DFT results

Compound, Space group, System, Functional, Remark, Result, lab value
Hf5S3Se5Te2, #156, "neutral native Se interstitial (Se_i), supercell size: 45 atoms", rev-vdW-DF2, -, density of electronic states g(E) within roughly 0.4 eV on either side of the Fermi level 0.257 states/eV per atom, -
Rb2TlP, Amm2, -, MACE-MPA-0+D3(BJ) (machine-learned potential), -, atomic volume 36.1 Å^3/atom, -
InScY2N4(110) surface, #25, 8.4 Å thick, GGA-PBEsol, -, valence band maximum below the vacuum level 3.36 eV, -
TaNbMoMn, F-43m, "neutral Mn-on-Mo antisite, 32-atom cell, from the pure elements", r²SCAN, -, defect formation energy 0.08 eV, -
2H delafossite AlCuO2, -, "Se replacing Al (Se_Al), 1/8 substitution", r2SCAN+rVV10, doubtful: it includes the strain energy of another functional's geometry, substitution energy E_sub 11.12 eV, -
W2ZnLa2Ba2O12, #148, -, HSE, -, computed largest energy gap near the Fermi level 4.752 eV; computed E_gap (HOMO-LUMO) 4.752 eV, "band gap = 3.75 eV (powder, diffuse reflectance)"
Zr5TaRu8Ga2, P2/m, -, r²SCAN, -, density of electronic states g(E) within roughly 0.4 eV on either side of the Fermi level 0.279 states/eV per atom, -
Ni12Pt3Fe, #139, -, r²SCAN, -, a-axis length 5.100 angstrom; cell length c 14.36 angstrom, -
SnRh2Y(10-10) surface, #194, 3.8 Å thick, HSE, -, computed electronic band gap 0.00 eV, -
Sn2Ge3, #5, "Bi replacing Sn (Bi_Sn) (next to 2 Ge and 2 Sn), 1/12 substitution", PET-OMAD-S (machine-learned potential), -, substitution energy E_sub 0.52 eV, -
GaAgAu2Ba(100) surface, #119, 4.4 Å thick, HSE, -, work function Φ 2.90 eV, -
GaAl7As4Sb4, R3, "neutral Ga-on-As antisite (next to 3 Al and 1 Ga), 32-atom cell, from the pure elements", LDA, doubtful: it includes the strain energy of another functional's geometry, defect formation energy 1.34 eV, -
GaIn2P2As(010) surface, #8, 4.1 Å thick, HSE03, doubtful: it includes the strain energy of another functional's geometry, surface energy 0.50 J/m^2, -
Co2SrN2, #140, "neutral B at an interstitial site (B_i), supercell size: 30 atoms", SCAN+rVV10, -, computed E_gap (HOMO-LUMO) 0.000 eV, -
chalcopyrite CuBSe2, -, "Ga replacing Cu (Ga_Cu), 1/8 substitution", GGA-PBEsol, -, substitution energy E_sub 2.34 eV, -
MnFe6Co7, P2/m, -, GGA-PBEsol, -, density of electronic states g(E) within roughly 0.4 eV on either side of the Fermi level 1.048 states/eV per atom; degree of spin polarisation around E_F -37.77 %; maximum local spin moment 2.577 μ_B, -